YbAlB4 (Pbam): theory against experiment

Volume
- calculated, GGA-PBEsol: 9.72 Å³/atom
- calculated, r²SCAN: 9.9 Å³/atom
- measured: 9.93 Å³/atom (298 K, diffraction)

Band gap
- calculated, GGA-PBEsol: 0.00 eV
- calculated, r²SCAN: 0.00 eV
- measured: 0 eV (α, a metal, no gap)